How well do first-principles methods describe ThWO4(TeO3) (P21/c)?

Volume. Calculations give 13.59 Å³/atom with r2SCAN meta-GGA. Measurements give 13.47 Å³/atom (293 K, diffraction).